- MgHg3Zn2S6 (Cm), neutral S vacancy (next to 3 Hg and 1 Zn), 36-atom cell, from the pure elements: r2SCAN meta-GGA formation energy 1.6 eV
- (110) triclinic CuWO4 surface, 6.9 Å thick: DFT-LDA (remark: not the ground state) magnetic moment 0.0 μB/atom
- wolframite-type GaTaO4: SevenNet-l3i5 (machine-learned potential) formation energy -2.4 eV/atom
- CaLa4Y (P4/mmm, tetragonal): r2SCAN meta-GGA lattice constant a 3.775 Å, lattice constant c 15.80 Å, density 5.050 g/cm³, mean distance to the nearest neighbour 3.659 Å, shortest distance between two atoms 3.627 Å
- Pb2TiSnO6 (R3), Al substituting for Pb (site 2 of 2), 1 in 8: r2SCAN meta-GGA net spin moment of the cell 1 μB, largest spin moment on one atom 0.236 μB
- Mg6SiO8 (Fm-3m), neutral Mg vacancy, 60-atom cell, from the pure elements: SevenNet-l3i5 (machine-learned potential) formation energy 7.2 eV
- RbCrI3 (P-1, triclinic), neutral missing chromium atom (site 2 of 2), 30-atom simulation cell: r2SCAN meta-GGA net spin moment of the cell 18 μB, largest spin moment on one atom 3.748 μB
- Cs2PtF6 (P-3m1), Sr substituting for Cs, 25% Sr: DFT-LDA net spin moment of the cell 1 μB, largest spin moment on one atom 0.647 μB
- CaLaPd5As2 (P4/mmm, tetragonal): r2SCAN meta-GGA density of states within about 0.4 eV of the Fermi level 0.302 states/eV per atom
- Mg2Zn4S5Te (Cm, monoclinic): DFT (PBEsol) calculated band gap 0.9 eV
- spinel MgSc2Se4, neutral magnesium interstitial, 28-atom cell, chemical potentials of the pure elements: r2SCAN meta-GGA formation energy 1.0 eV
- (11-20) AgNiS2 surface (P63/mmc, hexagonal), 8.3 Å thick: SG4 calculated band gap 0.0 eV
- WMoAl2N4 (P3m1), P substituting for N (next to 4 Al), 1 in 16: r2SCAN meta-GGA calculated gap between filled and empty levels 0.021 eV
- WV2O6 (P42/mnm): HSE03 largest spin moment on one atom 1.625 μB [measured: ordered moment = 0.9 μB (for V, neutron powder diffraction)]
- TaW3Co6 (P1, triclinic): PET-OMat-S (machine-learned potential) transverse speed of sound in a polycrystal 2.209 km/s, elastic Debye temperature 316.9 K
- BaIn2O4 (P21/m, monoclinic): r2SCAN meta-GGA volume 16 Å³/atom [measured: BaIn2O4 (P21/c): volume = 14.68 Å³/atom (diffraction)]
- BaIr2Sn2 (I4/mmm), (100) surface, 8.9 Å film: optB88-vdW work function 3.5 eV
- (001) YZr2N3 surface (I4/mmm, tetragonal), 13.9 Å thick: optB86b-vdW (remark: doubtful) work function 2.6 eV
- Li2BrI (Cm), (010) surface, 10.8 Å film: WC ionization potential 6.6 eV
- TlHgCl3 (Pnma), (010) surface, 4.3 Å film: DFT (PBEsol) ionization potential 7.0 eV
- Tl2VF6 (Fm-3m), neutral Tl-on-V antisite, 36-atom cell, from the pure elements: DFT (PBEsol) formation energy 5.3 eV
- (010) CrRu2 surface (Pnma, orthorhombic), 4.0 Å thick: PBEsol+SOC surface energy 2.9 J/m2
- Ga3AlP2NAs (Pm): DFT-LDA energy of mixing from Ga3AlP3As and Ga3AlN3As in the Pm structure 103.3 meV/atom
- 6H-BaRuO3 (P63/mmc, hexagonal), manganese-for-ruthenium substitution (site 2 of 2), 1 of 6 replaced: r2SCAN+rVV10 (remark: doubtful: the cells may be in different spin or electronic states, so their differences needn't come from the stated change) density of states within about 0.4 eV of the Fermi level 0.301 states/eV per atom